Calculated properties

PBEsol gives InAlAsBi (Pmm2) a volume per atom of 29.7 A^3/atom. PBE gives gray Se a volume per atom of 29.6 A^3/atom. Measurements on Se (P3121) find a volume of 27.10 Å³/atom (diffraction). LDA gives ordered Ba0.5Sr0.5Zr0.5Hf0.5O3 (Pmmm) (pressure: 10 GPa) a volume per atom of 13.2 A^3/atom. PBEsol gives ordered Sn0.5625Si0.4375 (Cm) (biaxially strained by +2.4% in the (001) plane) a volume per atom of 28.4 A^3/atom. PBEsol gives P2O2Te (I4/mmm) a volume per atom of 13.8 A^3/atom. GFN1-xTB (tight binding) gives B8N7P (Fmm2) a volume per atom of 9.8 A^3/atom. PBE gives γ-TiCu (P4/nmm) a volume per atom of 14.4 A^3/atom. Experiment gives TiCu (P4/nmm) a volume of 14.22 Å³/atom (diffraction). PET-OMAD-S+D3(BJ) (machine-learned potential) predicts that cubic ZnS (biaxially strained by +2% in the (111) plane) has a volume per atom of 19.2 A^3/atom. When unstrained ZnS (F-43m) is measured, the volume is 19.78 Å³/atom (diffraction). rigid-ion Morse (force field) predicts that ordered Mg0.5Zn0.5O (R-3m) (-1.5% axial strain in the [0001] direction) has a volume per atom of 9.2 A^3/atom. PBEsol gives InPbO2 (P4/mmm) a volume per atom of 16.0 A^3/atom. PBEsol gives ordered Si3.5Ge1.5C2 (Imm2) (biaxially strained by -3% in the (001) plane) a volume per atom of 13.5 A^3/atom. PBE predicts that MgGeN2 (P3m1) (-0.5% biaxial strain in the (0001) plane) has a volume per atom of 12.3 A^3/atom. PBE+D3(BJ) predicts that 2H-PbI2 (biaxially strained by -3.6% in the (0001) plane) has a volume per atom of 40.2 A^3/atom. Experiment gives unstrained PbI2 (P-3m1) a volume of 41.79 Å³/atom (diffraction). PBE predicts that LiNiSi4 (I4/mcm) has a volume per atom of 13.3 A^3/atom. PBE+rVV10L gives 2H-WTe2 (biaxially strained by -1.5% in the (0001) plane) a volume per atom of 25.0 A^3/atom. PBEsol predicts that Pb2SnNb3O9 (P-3m1) (biaxially strained by -0.8% in the (0001) plane) has a volume per atom of 13.1 A^3/atom. SevenNet-l3i5 (machine-learned potential) predicts that CsErSe4 (P4/nbm) (+1.6% axial strain in the [001] direction) (remark: not the ground state) has a volume per atom of 30.5 A^3/atom. PBEsol gives BaSr2Ti3O9 (Cmmm) (+2% biaxial strain in the (001) plane) a volume per atom of 12.5 A^3/atom. PBEsol gives polar orthorhombic ZrO2 a volume per atom of 11.2 A^3/atom. In experiments on ZrO2 (Pca21), the volume is 11.28 Å³/atom (diffraction). WC gives LiPSe2 (C2/m) a volume per atom of 20.3 A^3/atom. PBEsol gives CuGaO2 (Cmc21) (pressure: 2.5 GPa) a volume per atom of 11.1 A^3/atom. As measured, CuGaO2 (R-3m) at ambient pressure has a volume of 11.32 Å³/atom (diffraction). r²SCAN predicts that Cs2LiInCl6 (R-3m) (-1.6% biaxial strain in the (0001) plane) has a volume per atom of 27.5 A^3/atom. In experiments on unstrained Cs2LiInCl6 (R-3m), the volume is 28.02 Å³/atom (diffraction). r²SCAN gives ZrWMo4N6 (P3m1) a volume per atom of 10.4 A^3/atom. PBEsol predicts that Ag2CuSn (P3m1) (pressure: 8 GPa) has a volume per atom of 16.4 A^3/atom. SevenNet-0 (machine-learned potential) predicts that ordered InP0.2As0.4Sb0.4 (R3m) (pressure: 0.5 GPa) has a volume per atom of 31.2 A^3/atom. PBEsol predicts that Zr2CN (P4/mmm) (+0.75% axial strain in the [100] direction) has a volume per atom of 12.3 A^3/atom. PET-OMat-S+D3(BJ) (machine-learned potential) predicts that AlGa3B4N4P4 (P-6m2) (+2% biaxial strain in the (0001) plane) has a volume per atom of 15.1 A^3/atom. LDA gives MoRu (P4/mmm) a volume per atom of 14.1 A^3/atom. PET-OMat-S (machine-learned potential) predicts that TaNbC2 (C2/m) (-1.6% uniaxial strain along [001]) has a volume per atom of 11.3 A^3/atom. r²SCAN predicts that ordered Mg0.2Zn0.8O (I-4m2) has a volume per atom of 11.8 A^3/atom. r²SCAN predicts that Hf4ZrNbN6 (P3m1) (biaxially strained by -1.5% in the (0001) plane) has a volume per atom of 11.3 A^3/atom. r²SCAN predicts that Fe3RhN (Pm-3m) (biaxially strained by -1.6% in the (111) plane) (remark: doubtful) has a volume per atom of 11.4 A^3/atom.